Calculated properties

Task: estimate the PET-OMAD-S+D3(BJ) (machine-learned potential) result for Ga5Al2SbAs6 (R3m) (remark: without LO-TO splitting).
Answer: highest-frequency Γ mode without LO–TO splitting 376 cm^-1

Q: What does HSEsol give for LaIrSiP (P4/nmm)?
A: The cell volume per atom is 19.3 Å³/atom.

Q: What does PET-OMAD-S (machine-learned potential) give for TiTaMo2 (Fm-3m)?
A: The G_H is 34.39 GPa, the VRH-averaged elastic modulus E is 97.19 GPa, the elastic constant C11 is 259.8 GPa, the elastic constant C12 is 149.6 GPa, the elastic constant C44 is 24.84 GPa and the Hill-averaged Poisson ratio is 0.413.

Q: What does DFT (PBEsol) give for HfOsIrAl (F-43m)?
A: The G_H is 129.4 GPa, the VRH-averaged elastic modulus E is 329.7 GPa, the elastic constant C11 is 410.4 GPa, the elastic constant C12 is 158.9 GPa and the elastic constant C44 is 131.9 GPa.

Task: estimate the DFT (PBEsol) result for dimanganese arsenide (P4/nmm) (+3% [100] uniaxial strain, lateral dimensions fixed).
Answer: lowest zone-centre optic mode frequency (negative when imaginary) 50.19 cm^-1

Q: What does DFT-LDA give for NbH (Cccm)?
A: The cell volume per atom is 9.9 Å³/atom.

Task: estimate the DFT (PBEsol) result for CuAgSiSe3 (P21).
Answer: compression modulus 66 GPa

Q: What does PET-MAD-S 1.6 (machine-learned potential) give for LiZrPtGa (F-43m)?
A: The lowest zone-centre optic mode frequency (negative when imaginary) is 142.0 cm^-1.

Task: estimate the SCAN+rVV10 result for Hf2Ti2Ru (R-3m).
Answer: cell volume per atom 17.6 Å³/atom

Task: estimate the r2SCAN meta-GGA result for Sc2ZnPd (Fm-3m).
Answer: cell volume per atom 18.2 Å³/atom

Task: estimate the DFT (PBEsol) result for NbW (Cmmm).
Answer: electron-phonon resistivity at 300 K 4.4 micro-ohm cm

Task: estimate the r2SCAN+rVV10 result for VB2 (P63/mmc).
Answer: cell volume per atom 8.2 Å³/atom
As measured, VB2 (P6/mmm) has a volume of 7.82 Å³/atom (diffraction).

Task: estimate the MACE-MPA-0 (machine-learned potential) result for chalcopyrite cadmium silicon arsenide (under +1.5% shear between [110] and [001]).
Answer: lowest zone-centre optic mode frequency (negative when imaginary) 45.13 cm^-1

Task: estimate the r2SCAN meta-GGA result for GaAlPBi (Pmm2) (remark: without LO-TO splitting).
Answer: highest-frequency Γ mode without LO–TO splitting 383 cm^-1

Task: estimate the r2SCAN meta-GGA result for GeSi3 (P3m1) (P = 2 GPa).
Answer: lattice parameter a 3.838 Å, c 6.349 Å, crystallographic density D_x 3.216 g/cc, average nearest-neighbor distance 2.353 Å, min. Ge–1NN distance 2.366 Å and distance from germanium to the furthest atom in its first coordination sphere 2.396 Å

Task: estimate the HSE06 hybrid DFT result for Sn3S3Se2Te (P3m1) (remark: doubtful: it includes the strain energy of another functional's geometry).
Answer: formation energy -0.32 eV per atom